tetragonal CrTi2H2 (I4/mmm, no. 139); r2SCAN; E_form: -0.21 eV/atom
rhombohedral Sn2Ge5Pb (R3m, no. 160); PBEsol; minimum optical phonon frequency ω_min at the Γ point (imaginary modes negative): 26.46 cm-1
tetragonal Al2Rh3Fe (P4/mmm, no. 123), +3% uniaxial strain along [100]; SevenNet-l3i5 (machine-learned potential); minimum optical phonon frequency ω_min at the Γ point (imaginary modes negative): 84.66 cm-1
monoclinic LuHOSe (P21/m, no. 11); PBEsol (remark: without LO-TO splitting); ω_max(Γ): 3432 cm-1
monoclinic Hg2OS (Cm, no. 8); PBEsol (remark: without LO-TO splitting); ω_max(Γ): 432 cm-1
Mo4S3Se3Te2 (P3m1); rVV10; C44: 13.58 GPa; Poisson's ratio ν_H in the Hill approximation: 0.232
tetragonal AlPd2Nb (P4/mmm, no. 123), at 8 GPa; HSE06; D(E) averaged from about 0.2 eV below to about 0.2 eV above E_F: 0.467 states/eV per atom; mean Fermi velocity ⟨v_F⟩: 5.733 10⁵ m/s
cubic IrMgNaH6 (F-43m, no. 216); RPA@r2SCAN; E_form: -0.37 eV/atom
monoclinic In2CdGeSbAs3 (Cm, no. 8), +1.5% uniaxial strain along [010]; B3LYP+SOC; mean atomic volume: 30.1 Å³/atom
tetragonal Zn2CuZr3 (P4mm, no. 99); r2SCAN; intrinsic resistivity at 300 K: 58.9 μΩ-cm
tetragonal CrV7 (I4/mmm, no. 139), +1.5% biaxial strain in the (001) plane; r2SCAN; strain along the (001) plane normal: -1.567 %
orthorhombic TlLiNa2I4 (Cmmm, no. 65), -1% biaxial strain in the (010) plane; LDA; minimum optical phonon frequency ω_min at the Γ point (imaginary modes negative): 33.21 cm-1; mean clamped-ion dielectric constant: 4.744; directionally averaged long-wavelength refractive index: 2.178
rhombohedral Ga2CaAs2 (R-3m, no. 166); r2SCAN-L (remark: doubtful: the gap is so narrow that the bands may be crossed or inverted); calculated min. direct gap: 0.128 eV
Pt6Zn2N (P4/mmm); SevenNet-0 (machine-learned potential) (remark: doubtful: it relaxed to a cell whose proportions differ from the given one's by over 8%); mean atomic volume: 14.1 Å³/atom
Mg3Sc2Rh (P4/mmm); LDA (remark: doubtful); D(E) averaged from about 0.2 eV below to about 0.2 eV above E_F: 0.534 states/eV per atom
cubic GaCuYCa (F-43m, no. 216); WC (remark: without LO-TO splitting); ω_max(Γ): 208 cm-1
rhombohedral RhLi2CsCl6 (R-3, no. 148); MACE-MPA-0 (machine-learned potential); mean atomic volume: 29.0 Å³/atom
orthorhombic Zn3Pt3Mg2 (Amm2, no. 38); r2SCAN; E_form: -0.67 eV/atom
GaCsS2-mC16; r2SCAN; lattice parameter along the a axis: 7.505 angstrom; b-axis lattice constant: 12.34 angstrom; c-axis lattice parameter: 5.925 angstrom; D_calc: 3.507 g/cm^3; average nearest-neighbour interatomic distance: 2.638 angstrom; lattice angle β of the conventional cell: 112.9 deg [lab value: a = 10.572, b = 10.571, c = 16.085 Å (monoclinic TlGaSe2 type, layered, single crystal, 293 K, single-crystal XRD, on the paper's own axes)]
CoCu4Sn (F-43m); HSE06 (remark: not the ground state); minimum optical phonon frequency ω_min at the Γ point (imaginary modes negative): -112.4 cm-1
tetragonal Sb3S2 (I4/mmm, no. 139); SevenNet-l3i5 (machine-learned potential) (remark: doubtful: it includes the strain energy of another functional's geometry); E_form: 0.16 eV/atom
AsPO2F6 (P-1); r2SCAN+rVV10; E_form: -2.40 eV/atom
L12 Rh3V, +1.5% uniaxial strain along [111]; HSE12 (remark: without LO-TO splitting); ω_max(Γ): 261 cm-1
tetragonal NiMnTiHf (P4mm, no. 99); OFR2; D(E) averaged from about 0.2 eV below to about 0.2 eV above E_F: 0.690 states/eV per atom; mean Fermi velocity ⟨v_F⟩: 3.377 10⁵ m/s